At the PET-OMat-S (machine-learned potential) level, LaCu₂ (space group P6/mmm, hexagonal) shows a bulk modulus of 68 GPa. According to GGA-PBEsol, B₃N₂As (space group I4̄m2, tetragonal) has a bulk modulus of 255 GPa. At the GGA-PBEsol level, Mg₄Te₃Se (space group Cm, monoclinic) shows a bulk modulus of 38 GPa. In experiments on unstrained ZnSe (F-43m), the bulk modulus is 62.4 GPa. According to GGA-PBEsol, cubic ZnSe (ε_biax = +2% in the (001) plane) has a bulk modulus of 61 GPa. At the GGA-PBEsol level, Ge₂SiC (space group P4̄m2, tetragonal) (ε_biax = -1.5% in the (001) plane) shows a bulk modulus of 121 GPa. When LaAs (Fm-3m) is measured, the bulk modulus is 92 GPa. At the GGA-PBEsol level, rock-salt LaAs shows a bulk modulus of 71 GPa. According to GGA-PBEsol, InAl₂N₃ (space group P3̄m1, trigonal) has a bulk modulus of 229 GPa. According to LDA, RhAl3 (space group P-6m2) has a bulk modulus of 114 GPa.